Simulation summary

## SrGeTeO6 (No. 149)
DFT-HSE06 results
volume: 13.5 Å³ per atom
expt.: volume = 13.34 Å³/atom (diffraction)

## Nb3B2 (No. 127), (201) face
DFT-r2SCAN results
remark: on (201), with the saddle 0.80 eV below the gas
barrier to splitting gaseous N2 in r2SCAN: 0.00 eV

## Cu2ZnSnTe3Se (No. 8)
DFT-r2SCAN results
density: 5.90 g/cm³
cohesive energy: 3.04 eV/atom

## spinel Ni2GeO4
r2SCANh results
calculated band gap: 3.60 eV

## NaUF6 (Fm-3m), (100) surface
r2SCAN+rVV10 results
surface energy: 0.15 J/m²

## SbTe2Se6 (P-1)
r2SCAN+rVV10 results
net moment: 0.00 μB per atom

## MgB9N (No. 166), Al interstitial
the study of a defect (r2SCAN, against HSE06's band edges) results
defect's formation energy in mid-gap, under the growth that favours it: 4.31 eV
interstitial's formation energy in mid-gap, from its element: 4.28 eV

## ordered Hf0.5Ti0.5O2 (No. 18), (102) face
r2SCAN+rVV10 results
ionization potential: 7.85 eV

## Y5Te7 (No. 12)
r2SCAN+rVV10 results
density: 5.56 g/cm³
energy above competing phases: 12 meV/atom
cohesive energy: 4.94 eV/atom
states at Fermi level: 0.25 per eV per atom

## ThTiGe3 (No. 194), (10-10) face
DFT-r2SCAN results
surface energy: 1.10 J/m²

## GaVO4 (No. 82)
DD-RSH-CAM with spin-orbit coupling results
calculated band gap: 7.98 eV

## Mg14AlSb (No. 187)
DFT-r2SCAN results
volume: 22.1 Å³ per atom